DFT results

Crystal; Space group; Case; Theory; Remark; Result; experiment
rhombohedral Si₇C₂Ge₅; R3m; Bi atom occupying a Ge lattice site (site 4 of 5), sublattice concentration 1/15; GGA-PBE; -; mean density of states in a window of roughly ±0.4 eV centred on EF 0.140 states/eV per atom; -
tetragonal GaPd₅As; P4/mmm; Cd atom occupying a Ga lattice site, sublattice concentration 1/4; GGA-PBEsol; -; mean density of states in a window of roughly ±0.4 eV centred on EF 0.217 states/eV per atom; -
ThSi2-type BaGe2; I41/amd; (110) surface, 10.0 Å film; PW91; -; work function φ 3.2 eV; -
NiRu; -; (101)-oriented film, slab thickness ca. 8 Å, Miller indices {111} in the underlying cubic lattice, Al substitution at the outermost Ni positions; LDA; -; work function φ 5.0 eV; -
triclinic GaAl₂PAs₂; P1; -; GGA-PBEsol; -; "hole effective mass (harmonic mean over directions) 0.221 m₀; ΔH_mix relative to Ga₃PAs₂ (P3m1) and Al₃PAs₂ (P3m1) 3.388 meV per atom"; -
hexagonal lanthanum oxide(0 0 1) surface; -; 12.1 Å thick film; vdW-DF-cx; -; electron affinity χ 1.4 eV; La2O3 (P-3m1): electron affinity = 1.9 eV
W4S3Te5; Pm; -; LDA; -; mean density of states in a window of roughly ±0.4 eV centred on EF 0.293 states/eV per atom; -
rhombohedral indium monoselenide; -; atomically thin sheet, 3 ML; HSE06@PBE; -; electron affinity χ 4.5 eV; InSe (layered, R3m): electron affinity = 4.45 eV (few layers)
rhombohedral SnCdLi₂Ge₂; R3m; neutral missing Li atom (10-fold site), supercell of 24 atoms; GGA-PBE; -; mean density of states in a window of roughly ±0.4 eV centred on EF 0.187 states/eV per atom; -
BiSbSe2Te; R3m; sheet, 2 layers; PBEsol+D3(BJ); -; valence band maximum below the vacuum level 5.2 eV; -
rhombohedral GaAlV₂O₆; R3; -; SevenNet-0 (machine-learned potential); -; "Voigt–Reuss–Hill shear modulus 46.07 GPa; VRH Young's modulus 127.9 GPa; highest Γ-point phonon frequency of the simulation cell 598.7 cm^-1; ΔH_mix relative to VAlO₃ (R3̄) and VGaO₃ (R3̄) 0.821 meV per atom; ν_VRH 0.389; polycrystalline P-wave velocity 7.207 km/s"; -
orthorhombic MoHfP₂(0 1 0) surface; Imm2; 5.1 Å thick film; PET-MAD-S 1.6 (machine-learned potential); -; surface formation energy 2.5 J/m2; -
rhombohedral In₂CTe(112̄0) surface; R3m; 6.0 Å thick film; PBE+D4; doubtful: it includes the strain energy of another functional's geometry; surface formation energy 0.8 J/m2; -
orthorhombic Hf₄SnZrO₁₂; I222; -; SevenNet-l3i5 (machine-learned potential); -; bulk modulus B 62 GPa; -
orthorhombic WCoP; Pnma; Zn atom occupying a Co lattice site, sublattice concentration 1/8; RPBE; -; mean density of states in a window of roughly ±0.4 eV centred on EF 0.678 states/eV per atom; -
GaS; R3m; -; PBE+D3(BJ); -; V/N 21 A^3/atom; GaS (P63/mmc): volume = 21.57 Å³/atom (diffraction)
Mo; -; (111) film, about 8 Å thick; GGA-PBEsol; -; work function φ 4.1 eV; -
cubic IrNbTa₂(1 1 0) surface; Fm3̄m; 4.5 Å thick film; LDA; -; theoretical E_gap 0.0 eV; -
monoclinic Co₄ZrCaSi₄(0 1 0) surface; C2/m; 7.6 Å thick film; SevenNet-l3i5 (machine-learned potential); -; surface formation energy 1.8 J/m2; -
CuS2; Pa-3; -; r²SCAN; -; length of lattice vector a 5.784 Å; a = 5.79 Å (pyrite)
trigonal Te; P3121; (0001) surface, 9.9 Å film; GGA-PBEsol; -; surface formation energy 0.5 J/m2; -
NiCoB2; P21/m; (001) surface, 16.0 Å film; r²SCAN; -; "average nearest-neighbor distance 1.923 Å; height difference between the highest and lowest nuclei in the film 14.89 Å; min. internuclear distance 1.774 Å"; -
tetragonal PdCoGe(1 0 0) surface; P4/nmm; 8.9 Å thick film; LDA; -; "mean density of states in a window of roughly ±0.2 eV centred on EF 1.012 states/eV per atom; DOS spin polarization near EF -45.76 %; largest local spin magnetic moment μ_spin 0.919 Bohr magnetons"; -
rhombohedral PdRuSi₄; R3̄m; neutral missing Ru atom, 24 atoms per supercell, pure elements as reference; PET-OMat-S (machine-learned potential); -; energy of formation 1.7 eV; -